Simulation summary

With GGA-PBE, we obtain for HfSnO4 [P2/c] a volume per atom of 14 Å3/atom.

With SevenNet-0 (machine-learned potential), we obtain for Sn2CdMgO6 [R3] a volume per atom of 13 Å3/atom.

Calculations on cubic BaTiO3 [Pm-3m] with SevenNet-0 (machine-learned potential) yield a volume per atom of 13 Å3/atom. In the lab, it shows a volume of 13.61 Å³/atom (diffraction).

Calculations on ordered InP0.5Sb0.5 [P3m1] with GGA-PBE yield a volume per atom of 31 Å3/atom.

With GGA-PBEsol, we obtain for Pb2Si4C5Ge [Cm] (remark: doubtful: a reported test of magnetic order or of stability may not show what is said of it) a volume per atom of 17 Å3/atom.

Calculations on cubic WO3 with GGA-PBEsol yield a volume per atom of 14 Å3/atom. Measurements on WO3 (P21/c) find a volume of 13.24 Å³/atom (diffraction).

Calculations on ordered Zr0.5Ti0.5N [P-6m2] with r²SCAN yield a volume per atom of 11 Å3/atom.

Calculations on PdRbCsCl6 [F-43m] with GGA-PBEsol yield a volume per atom of 28 Å3/atom.

Calculations on Na6B2Se5S [P1] with GGA-PBEsol yield a volume per atom of 23 Å3/atom.

Calculations on normal spinel In2MgS4 with GGA-PBEsol yield a volume per atom of 22 Å3/atom. In the lab, it shows a volume of 21.80 Å³/atom (diffraction).

Calculations on Ge3C [P-4m2] with GGA-PBEsol yield a volume per atom of 17 Å3/atom.

Calculations on AlGa2InP4 [Aem2] with GFN1-xTB (tight binding) yield a volume per atom of 23 Å3/atom.

With PBE+D3(BJ), we obtain for Zn3CdSe2Te2 [Cmm2] a volume per atom of 27 Å3/atom.

With GGA-PBE, we obtain for rock-salt PbSe a volume per atom of 30 Å3/atom. When it is measured, the volume is 28.67 Å³/atom (298 K, diffraction).

With r2SCAN+rVV10, we obtain for Mg3ICl5 [P31m] a volume per atom of 25 Å3/atom.

With PBE+D3, we obtain for ordered Sn0.25Si0.75O2 [P2] a volume per atom of 9 Å3/atom.

With PET-MAD-S 1.6 (machine-learned potential), we obtain for Ga2NAs [R3m] a volume per atom of 17 Å3/atom.

Calculations on CdAlGaTe4 [I-4] with MS2 yield a volume per atom of 32 Å3/atom.

With PBE+D3(BJ), we obtain for ZnO [Pm-3n] a volume per atom of 15 Å3/atom. When ZnO (P63mc) is measured, the volume is 11.90 Å³/atom (293 K, diffraction).

With SevenNet-l3i5 (machine-learned potential), we obtain for AlGa4P4Sb [Cm] a volume per atom of 22 Å3/atom.

Calculations on Nb2LiNaO6 [R3] with GGA-PBE yield a volume per atom of 12 Å3/atom.

Calculations on AlInCdO4 [R3m] with MACE-MPA-0 (machine-learned potential) yield a volume per atom of 13 Å3/atom.

Calculations on NbTa2C3 [P-3m1] with PET-MAD-S 1.6 (machine-learned potential) yield a volume per atom of 11 Å3/atom.

Calculations on Al2Pd [Fm-3m] with PET-MAD-S 1.6 (machine-learned potential) yield a volume per atom of 17 Å3/atom.

Calculations on Sn4Sr2PbBaO12 [I4/mmm] with r²SCAN yield a volume per atom of 14 Å3/atom.

Calculations on GaInO3 [R-3] with SevenNet-l3i5 (machine-learned potential) yield a volume per atom of 12 Å3/atom. Experimentally, GaInO3 (P63/mmc) has a volume of 11.42 Å³/atom (diffraction).

Calculations on AlGaIn2SbAs3 [Cm] with GGA-PBEsol yield a volume per atom of 27 Å3/atom.

Calculations on NbBiLi2O6 [R-3] with SevenNet-l3i5 (machine-learned potential) yield a volume per atom of 12 Å3/atom.

With r2SCAN+D3(BJ), we obtain for WMoSe4 [C2/m] a volume per atom of 21 Å3/atom.

Calculations on RhIrSr2Ba2O8 [Amm2] with GGA-PBEsol yield a volume per atom of 14 Å3/atom.

With MEAM (force field), we obtain for MnCo2 [P-3m1] a volume per atom of 11 Å3/atom.

With PET-OMAD-S (machine-learned potential), we obtain for NbSb2 [C2/m] a volume per atom of 22 Å3/atom. Measurements on it find a volume of 22.35 Å³/atom (diffraction).